HfTiSi4 (Amm2)
functional: GGA-PBE
ΔE<sub>f</sub>: -0.56 eV/atom

HfNF (F-43m, No. 216), -3.6% uniaxial strain along [111]
functional: AM05
theoretical E<sub>gap</sub>: 3.91 eV

ordered GaAs<sub>0.8</sub>Sb<sub>0.2</sub> (R3m, No. 160)
functional: vdW-DF-C09
mean atomic volume: 24.6 Å³/atom

yttrium oxide (R-3c, No. 167), -0.75% biaxial strain in the (0001) plane
functional: GGA-PBEsol
mean atomic volume: 14.2 Å³/atom
observed: unstrained Y2O3 (Ia-3): volume 15.07 Å³/atom (298 K, diffraction)